Compound; Symmetry; Theory; Result; expt.
SrP2O6; P21/c; r²SCAN0; electronic permittivity 2.38; -
hexagonal yttrium indium oxide; P6_3cm; DFT-r2SCAN; "electronic permittivity 4.05; lowest optical vibration at Γ 76 cm⁻¹; highest vibration at Γ, with the longitudinal shift 650 cm⁻¹"; -
pyrochlore Y2Ge2O7; Fd-3m; DFT-r2SCAN; "electronic permittivity 4.08; lowest optical vibration at Γ 84 cm⁻¹; highest vibration at Γ, with the longitudinal shift 753 cm⁻¹"; -
Bi2S6O21; P-1; r²SCANh; "electronic permittivity 2.86; lowest optical vibration at Γ 36 cm⁻¹; highest vibration at Γ, with the longitudinal shift 1431 cm⁻¹"; -
Nd2TiO5; Pnma; r²SCANh; "electronic permittivity 3.97; lowest optical vibration at Γ 65 cm⁻¹; highest vibration at Γ, with the longitudinal shift 885 cm⁻¹"; -
Al4GeS7; Pmn2_1; DFT-r2SCAN; "electronic permittivity 4.64; lowest optical vibration at Γ 26 cm⁻¹; highest vibration at Γ, with the longitudinal shift 553 cm⁻¹; mean frequency of the polar vibrations 110 cm⁻¹"; -
CuPt-ordered AlGaAs2; R3m; HSE06+D3; "electronic permittivity 9.20; lowest optical vibration at Γ 68 cm⁻¹; highest vibration at Γ, with the longitudinal shift 405 cm⁻¹"; -
Mn3(BO3)2; Pnnm; HSE06, on the structure from r²SCAN+U; electronic permittivity 3.30; -
Mg2Cd2TeSe3; C2; HSEsol; "electronic permittivity 5.37; lowest optical vibration at Γ 51 cm⁻¹; highest vibration at Γ, with the longitudinal shift 312 cm⁻¹"; -
Ti3Pb2O8; C2/m; r²SCANh; "electronic permittivity 5.16; lowest optical vibration at Γ 73 cm⁻¹; highest vibration at Γ, with the longitudinal shift 732 cm⁻¹"; -
Mg3ZnTe4; P-43m; r²SCAN0; "electronic permittivity 5.16; lowest optical vibration at Γ 60 cm⁻¹; highest vibration at Γ, with the longitudinal shift 299 cm⁻¹"; -
titanite-type CaGe2O5; C2/c; r²SCANh; "electronic permittivity 3.39; lowest optical vibration at Γ 85 cm⁻¹; highest vibration at Γ, with the longitudinal shift 896 cm⁻¹"; -
AgYTe2; P-42_1m; DFT-r2SCAN; electronic permittivity 9.74; -
ErGaO3; P63cm; r²SCANh; "electronic permittivity 3.73; lowest optical vibration at Γ 80 cm⁻¹; highest vibration at Γ, with the longitudinal shift 738 cm⁻¹"; -
CdAlSbTe; R3m; r²SCANh; "electronic permittivity 8.52; lowest optical vibration at Γ 40 cm⁻¹; highest vibration at Γ, with the longitudinal shift 322 cm⁻¹"; -
PbTaF7; P21/m; PBE0; "electronic permittivity 2.66; lowest optical vibration at Γ 37 cm⁻¹; highest vibration at Γ, with the longitudinal shift 664 cm⁻¹"; -
Sr6ScAlB6O18; R-3; r²SCANh; "electronic permittivity 2.99; lowest optical vibration at Γ 106 cm⁻¹; highest vibration at Γ, with the longitudinal shift 1378 cm⁻¹"; -
Al6Ca2O11; Pnnm; PBE0; "electronic permittivity 2.81; lowest optical vibration at Γ 50 cm⁻¹; highest vibration at Γ, with the longitudinal shift 982 cm⁻¹"; -
BaHo2NiO5; Immm; HSE06, on the structure from r²SCAN+U; electronic permittivity 4.12; -
In5La3O12; Ia-3d; r²SCANh; "electronic permittivity 3.99; lowest optical vibration at Γ 69 cm⁻¹; highest vibration at Γ, with the longitudinal shift 669 cm⁻¹"; -
cubic BTO; -; r²SCAN0; "electronic permittivity 5.11; lowest optical vibration at Γ -237 cm⁻¹; highest vibration at Γ, with the longitudinal shift 694 cm⁻¹"; BaTiO3 (P4mm): electronic permittivity = 5.4
GaBiTeO6; P-31c; DFT-r2SCAN; "electronic permittivity 4.66; lowest optical vibration at Γ 76 cm⁻¹; highest vibration at Γ, with the longitudinal shift 721 cm⁻¹; lowest polar vibration 101 cm⁻¹; static birefringence 0.7"; -
anatase titanium dioxide; I4_1/amd; r²SCANh; "electronic permittivity 5.55; lowest optical vibration at Γ 142 cm⁻¹; highest vibration at Γ, with the longitudinal shift 882 cm⁻¹"; electronic permittivity = 6.25 (anatase, at 600 nm)
Dy2Se3O12; Pbcn; DFT-HSE06; "electronic permittivity 2.43; lowest optical vibration at Γ -21 cm⁻¹; highest vibration at Γ, with the longitudinal shift 1040 cm⁻¹"; -
Mg4ZnSe5; R3m; HSEsol; "electronic permittivity 4.63; lowest optical vibration at Γ 33 cm⁻¹; highest vibration at Γ, with the longitudinal shift 348 cm⁻¹"; -
Na3CuO2; P42/mnm; DFT-r2SCAN; "electronic permittivity 3.17; lowest optical vibration at Γ 69 cm⁻¹; highest vibration at Γ, with the longitudinal shift 690 cm⁻¹; lowest polar vibration 91 cm⁻¹; static birefringence 0.09"; -
InI2; Pnna; HSEsol; "electronic permittivity 4.80; lowest optical vibration at Γ 17 cm⁻¹; highest vibration at Γ, with the longitudinal shift 203 cm⁻¹"; -
TiHf2O6; Pbcn; r²SCANh; "electronic permittivity 4.75; lowest optical vibration at Γ 65 cm⁻¹; highest vibration at Γ, with the longitudinal shift 836 cm⁻¹"; -
AlLaBaO4; P2_12_12_1; DFT-HSE06; "electronic permittivity 3.67; lowest optical vibration at Γ 66 cm⁻¹; highest vibration at Γ, with the longitudinal shift 810 cm⁻¹"; -
calcium thiogallate; Fddd; r²SCANh; "electronic permittivity 4.98; lowest optical vibration at Γ 55 cm⁻¹; highest vibration at Γ, with the longitudinal shift 418 cm⁻¹"; -
c-indium(III) oxide; -; DFT-r2SCAN; "electronic permittivity 4.32; lowest optical vibration at Γ 98 cm⁻¹; highest vibration at Γ, with the longitudinal shift 619 cm⁻¹"; electronic permittivity = 3.95
antifluorite magnesium silicide; -; HSEsol; "electronic permittivity 12.92; lowest optical vibration at Γ 267 cm⁻¹; highest vibration at Γ, with the longitudinal shift 358 cm⁻¹"; electronic permittivity = 13.3 (300 K, quoted from Madelung's handbook)